First-principles data

Hf2WN3 [I4/mmm] was studied in SevenNet-l3i5 (machine-learned potential), where its E_form equals -1.11 eV/atom. InSr2 [I4/mmm] was studied in DFT (PBEsol), where its atomic volume equals 38.8 Å^3/atom. CdPb2S3 [Immm] was studied in rVV10+SOC, where its atomic volume equals 25.2 Å^3/atom. Within r²SCAN+rVV10, Bi2Mn2Ba [I4/mmm] (at 2 GPa) is found to have a net magnetization of 0.00 μB per atom. SbNS2F6 [C2/m] (at 3 GPa) was studied in rVV10, where its atomic volume equals 14.7 Å^3/atom. Within HSE06 hybrid DFT, Mn [R-3m] (at 10 GPa) is found to have a calculated VBM–CBM gap of 0.00 eV. As measured, Mn (β, P4132) at ambient pressure has a band gap of 0 eV (metallic, no gap). Within PET-OMat-S (machine-learned potential), TiHf3O8 [P-43m] is found to have an atomic volume of 10.9 Å^3/atom. Within MACE-MPA-0 (machine-learned potential), Ba2BO3Cl [P-3m1] is found to have an incompressibility of 43 GPa. Within PBEsol+DMFT, NiAs-type CrTe [P6_3/mmc] is found to have a largest long-lived d-shell local moment in the paramagnetic state of 4.079 μ_B and a maximum short-time (τ = 0) d-shell moment of 4.202 μ_B. ScAsO4 [P2_1/c] was studied in PET-OMAD-S (machine-learned potential), where its polycrystalline shear modulus in the Voigt-Reuss-Hill approximation equals 106.9 GPa, its isotropic Young's modulus in the Voigt–Reuss–Hill (VRH) scheme equals 270.0 GPa, its VRH Poisson's ratio equals 0.262, its polycrystalline P-wave velocity equals 8.303 km/s, its transverse acoustic velocity vT in polycrystalline form equals 4.713 km/s and its θD^el equals 710.9 K. Within HSE06 hybrid DFT, SnGe8C3 [Pmm2] is found to have an atomic volume of 18.0 Å^3/atom. Within LAK, Co3Ir3CrV [P-6m2] (remark: doubtful: the cells may be in different spin or electronic states, so their differences needn't come from the stated change) is found to have a net magnetization of 0.94 μB per atom. Within HSE06+D3(BJ), CuSiO3 [Pmma] (+0.5% biaxial strain in the (001) plane) (remark: not the ground state) is found to have a calculated VBM–CBM gap of 3.85 eV. In experiments on unstrained CuSiO3 (dehydrated dioptase, R-3), the band gap is 3.52 eV (powder, 300 K, UV-VIS reflectance). CdZn3RhSc [R3m] was studied in mBEEF, where its E_form equals -0.39 eV/atom. LaLuO3 [Pnma] (+2% uniaxial strain along [100]) was studied in r2SCAN meta-GGA, where its length of lattice vector a equals 6.129 angstrom, its b-axis lattice constant equals 8.322 angstrom, its length of lattice vector c equals 5.781 angstrom, its ρ_calc equals 8.152 g/cm3, its nearest-neighbor distance averaged over all atoms equals 2.241 angstrom and its minimum first-shell coordination distance d_min of O equals 2.208 angstrom. Within r2SCAN meta-GGA, TiVPd2Si4 [P4/mmm] (remark: doubtful: the cells may be in different spin or electronic states, so their differences needn't come from the stated change) is found to have a density of states within about 0.2 eV of the Fermi energy of 0.599 states/eV per atom.